We ran DFT (r2SCAN) on cubic ScZrRhCu in F4̄3m, #216 ((001) in-plane biaxial strain of +0.75%) and found that its atomic volume is 17 A^3/atom.
We ran PET-OMAD-S (machine-learned potential) on orthorhombic InGa₂NAs₂ in Imm2, #44 and found that its atomic volume is 20 A^3/atom.
When orthorhombic Re₂CoSn₃ in Cmmm, #65 is calculated with HSE03, the atomic volume is 19 A^3/atom.
We ran r2SCAN+rVV10 on tetragonal Nb₂S in P4/nmm, #129 (+2% [110] uniaxial strain) and found that its atomic volume is 17 A^3/atom.
We ran DFT-PBEsol on hexagonal ZrTe in P6̄m2, #187 (+0.75% [112̄0] uniaxial strain) and found that its atomic volume is 23 A^3/atom. Measurements on unstrained ZrTe (P-6m2) find a volume of 23.68 Å³/atom (diffraction).
When InGa4N5 in I-4 is calculated with PET-OMAD-S (machine-learned potential), the atomic volume is 12 A^3/atom.
We ran vdW-DF-cx on rhombohedral ordered ZnS₀.₂Te₀.₈ in R3m, #160 and found that its atomic volume is 27 A^3/atom.
When Ti5SnIn2O2 in I4/mmm is calculated with hybrid DFT (HSE06), the atomic volume is 16 A^3/atom.
When monoclinic Ag₂Te₂Se in C2/m, #12 is calculated with optB88-vdW, the atomic volume is 28 A^3/atom.
When tetragonal Cr₂Mn₃Al in P4/mmm, #123 ((001) in-plane biaxial strain of -1.5%) is calculated with DFT (r2SCAN), the atomic volume is 11 A^3/atom.
When rhombohedral Lu₂PbI₂ in R3̄m, #166 ((0001) in-plane biaxial strain of -2.25%) is calculated with HSE06+D3(BJ), the atomic volume is 31 A^3/atom.
We ran MACE-MPA-0 (machine-learned potential) on hexagonal TaZrCN in P6₃mc, #186 and found that its atomic volume is 12 A^3/atom.
When tetragonal Nb₈Cu₃Ag in I4mm, #107 is calculated with PET-OMAD-S (machine-learned potential), the atomic volume is 16 A^3/atom.
We ran SevenNet-l3i5 (machine-learned potential) on Cu2CdSiS2Se2 in Fmm2 (at 2 GPa) and found that its atomic volume is 21 A^3/atom.
When monoclinic KSeO₂Cl in P2₁/m, #11 is calculated with DFT (r2SCAN), the atomic volume is 22 A^3/atom.
When Heusler MnRh₂Al is calculated with LAK, the atomic volume is 14 A^3/atom.